Computed values

Task: estimate the DFT (PBEsol) result for cubic Cd2RbCsBr6 (No. 225).
Answer: elastic Debye temperature 174.5 K

Q: What does optB86b-vdW give for a neutral silicon antisite on the germanium site (Si_Ge) (site 1 of 6) in monoclinic ordered Si0.5Ge0.5 (No. 8) (Si-rich limit, 36-atom supercell) (remark: doubtful: it includes the strain energy of another functional's geometry)?
A: The formation energy is 0.3 eV.

Q: What does rev-vdW-DF2 give for a tantalum substitutional on niobium (Ta_Nb) in hexagonal WNbTe4 (No. 187) (25% Ta doping) (remark: doubtful: the cells may differ in a second way, such as a distortion that only some of them made, so their differences needn't come from the stated change)?
A: The lattice constant a is 3.601 Å, the lattice constant c is 13.94 Å, the mean distance from the doped site to its 6 nearest neighbours is 2.781 Å and the change in volume per atom is 0.344 %.

Task: estimate the r2SCAN meta-GGA result for stannite-type copper cobalt tin sulphide.
Answer: largest spin moment on one atom 2.248 μB

Task: estimate the WC result for the (110) surface of tetragonal RuWTa2 (No. 123) (11.2 Å slab).
Answer: density of states within about 0.2 eV of the Fermi level 0.753 states/eV per atom

Q: What does r2SCAN meta-GGA give for cubic Co2PdS4 (No. 227)?
A: The volume is 15 Å³ per atom.

Task: estimate the DFT (PBE) result for a neutral indium antisite on the gallium site (In_Ga) in trigonal AlGaInN3 (No. 156) ((0001) biaxial strain ε = -1.5% (indexed on the ordered crystal's axes), 24 atoms per cell).
Answer: mean outward shift of the defect site's first shell of neighbours 0.139 Å and largest shift of a host atom 0.165 Å

Task: estimate the WC result for the (110) surface of tetragonal NiCo4Fe5 (No. 123) (4.0 Å slab).
Answer: density of states within about 0.2 eV of the Fermi level 0.754 states/eV per atom, spin polarisation near the Fermi level -50.35 % and largest spin moment on one atom 2.958 μB

Q: What does DFT-LDA give for the (100) surface of MoNi3 (Pmmn) (8.3 Å film)?
A: The mean distance to the nearest neighbour is 2.435 Å, the distance between the film's outermost nuclei is 6.148 Å and the shortest distance between two atoms is 2.419 Å.

Q: What does DFT (PBE) give for NiSi2 (Fm-3m)?
A: The volume is 13 Å³ per atom.
Measurements on NiSi2 (Fm-3m) find a volume of 13.17 Å³/atom (diffraction).

Task: estimate the PET-OMAD-S (machine-learned potential) result for tetragonal CdZnLi2As2 (No. 115).
Answer: elastic Debye temperature 326.4 K

Task: estimate the HSE06@PBE result for trigonal HgAs2O6 (No. 162).
Answer: calculated band gap 2.2 eV